Simulation summary

Q: What does r²SCAN give for N replacing C (next to 2 Hf and 4 Ta) in HfTaC2 in No. 123 (12.5% N)?
A: The near-Fermi-level density of states (DOS, window half-width ≈ 0.4 eV) is 0.241 states/eV per atom.

Task: estimate the GGA-PBEsol result for TiPtSi2 in Pmn21.
Answer: near-Fermi-level density of states (DOS, window half-width ≈ 0.2 eV) 0.437 states/eV per atom

Q: What does PBE+D3(BJ) give for a sheet of indium monotelluride in No. 194 (2 layers)?
A: The EA is 4.1 eV.

Task: estimate the PW91 result for Ni replacing Li (3-fold site) in Li2HfWO6 in No. 146 (1 in 8).
Answer: total spin moment ms of the cell 1.036 μB and largest atomic spin magnetic moment 1.342 μB

Q: What does GGA-PBEsol give for Bi replacing Si (next to 1 Mo, 2 Nb, 9 Si and 2 Ti) in TiNb2MoSi8 in No. 21 (12.5% Bi)?
A: The near-Fermi-level density of states (DOS, window half-width ≈ 0.4 eV) is 0.405 states/eV per atom.

Q: What does GGA-PBE give for a (10-10) slab of WAl5 in No. 182 (8.5 Å film)?
A: The E_surf is 2.0 J/m^2.

Task: estimate the GGA-PBE result for a (110) slab of ordered PbS0.8Te0.2 in No. 87 (20.1 Å film).
Answer: ionization potential (IP) 4.2 eV

Q: What does GGA-PBEsol give for a (100) slab of ordered Zr0.5Ti0.5O2 in No. 31 (5.8 Å film)?
A: The EA is 3.4 eV.

Task: estimate the r²SCAN+D3(BJ) result for a sheet of ordered Hf0.5Ti0.5Se2 in No. 12 (2 layers).
Answer: EA 5.4 eV

Q: What does r²SCAN give for ordered Hf0.5Ti0.5O2 in No. 12?
A: The lattice parameter a is 12.63 Å, the lattice parameter b is 3.851 Å, the cell parameter along the c axis is 6.761 Å, the density is 6.123 g/cc, the mean nearest-neighbor separation is 1.903 Å and the β (conventional cell) is 106.7 °.
When Hf0.5Ti0.5O2 (Pbcn) is measured, the density is 7.21 g/cm³.

Q: What does r²SCAN give for BaSr2Sn3O9 in No. 164 (remark: doubtful: it includes the strain energy of another functional's geometry)?
A: The mixing enthalpy with respect to Pm-3m BaSnO3 and Pm-3m SrSnO3 is 2.191 meV/atom.

Q: What does r²SCAN give for Na3SbSeS3 in R3m?
A: The εs is 13.

Task: estimate the LDA result for a (001) slab of chromium monosilicide in No. 198 (9.1 Å film) (remark: doubtful).
Answer: near-Fermi-level density of states (DOS, window half-width ≈ 0.2 eV) 1.024 states/eV per atom

Task: estimate the GGA-PBEsol result for chalcopyrite silver gallium sulfide in No. 122 (remark: doubtful).
Answer: cell parameter along the c axis 10.58 Å
In experiments on it, a = 5.754, c = 10.3 Å (chalcopyrite).

Q: What does r²SCAN give for Al3BN4 in No. 215?
A: The largest normal-mode wavenumber at the simulation cell's Brillouin-zone center is 785.9 cm⁻¹ and the mixing enthalpy with respect to F-43m BN and F-43m AlN is 227.5 meV/atom.

Task: estimate the HSE06@PBE result for a (001) slab of zirconium disulfide in No. 14 (6.2 Å film).
Answer: ionization potential (IP) 7.0 eV
When ZrS2 (P-3m1) is measured, the ionisation energy is 6.9 eV (single crystal, (001) face, photoemission threshold).

Q: What does RPBE give for the (111) surface of Ni in Fm-3m (12.2 Å film)?
A: The near-Fermi-level density of states (DOS, window half-width ≈ 0.2 eV) is 1.737 states/eV per atom, the spin polarization ratio near the Fermi energy is -80.28 % and the largest atomic spin magnetic moment is 0.749 μB.

Q: What does r²SCAN+D4 give for a (100) slab of SrAl4 in No. 139 (6.6 Å film)?
A: The workfunction is 3.9 eV.
Experimentally, SrAl4 (body-centred tetragonal, I4/mmm) has a work function of 3.05 eV (film, (001) face, UPS secondary electron cutoff).

Q: What does PBEsol+D3 give for the (11-20) surface of GeSi3C3Sn in P3m1 (5.1 Å film)?
A: The workfunction is 4.7 eV.

Q: What does r²SCAN give for a (10-10) slab of vanadium aluminum carbide MAX phase (12.5 Å film)?
A: The E_surf is 3.3 J/m^2.

Q: What does MACE-MPA-0 (machine-learned potential) give for a neutral Al-on-Ga antisite in Zn2Ga3AlO8 in R-3m (28-atom cell, from the pure elements)?
A: The E_form is -2.9 eV.

Task: estimate the LAK result for cadmium chloride in No. 166.
Answer: calculated band gap 4.4 eV
Experimentally, it has a band gap of 6.4 eV (single crystal, near-normal-incidence reflectance).

Q: What does GGA-PBE give for Pb3HfZrTiO9 in No. 8?
A: The directional harmonic mean hole mass ⟨1/mh*⟩⁻¹ is 0.758 mₑ and the mixing enthalpy with respect to Cm Pb3Zr2TiO9 and Cm Pb3Hf2TiO9 is 0.453 meV/atom.

Task: estimate the HSE result for a neutral Mo monovacancy in a sheet of ordered W0.5Mo0.5S2 (36-atom cell).
Answer: EA 5.5 eV

Q: What does vdW-DF-C09 give for Pb replacing In in ordered In0.5Ga0.5Se in No. 160 (1 in 7) (remark: doubtful)?
A: The total spin moment ms of the cell is 0.437 μB and the largest atomic spin magnetic moment is 0.093 μB.

Q: What does GGA-PBE give for a neutral Si monovacancy (next to 1 Ge and 3 Si) in ordered Ge0.125Si0.875 in No. 215 (32-atom cell)?
A: The mean radial shift ⟨Δr⟩ of the defect's first neighbours (negative if inward) is -0.116 Å and the maximum change in position of a host atom is 0.293 Å.

Q: What does revPBE give for As substituting for Si (next to 4 Si and 8 Ti) in Ti4AlSi3 in I4/mmm (16.7% As)?
A: The near-Fermi-level density of states (DOS, window half-width ≈ 0.4 eV) is 0.635 states/eV per atom.

Q: What does PET-OMat-S (machine-learned potential) give for a (101) slab of NiGa2Se4 in No. 121 (4.9 Å film)?
A: The E_surf is 0.4 J/m^2.

Q: What does SevenNet-0 (machine-learned potential) give for Ta2Ti2PN3 in No. 139?
A: The largest normal-mode wavenumber at the simulation cell's Brillouin-zone center is 549.8 cm⁻¹.

Task: estimate the HSE result for N replacing C in zincblende titanium carbide (25% N) (remark: doubtful).
Answer: total spin moment ms of the cell 0.015 μB and largest atomic spin magnetic moment 0.002 μB

Q: What does GGA-PBE give for FePdSn2Pb2 in No. 5?
A: The net magnetic moment μ is 0.3 μ_B/atom.

Task: estimate the LDA result for a (100) slab of niobium arsenide in No. 109 (5.2 Å film).
Answer: workfunction 4.7 eV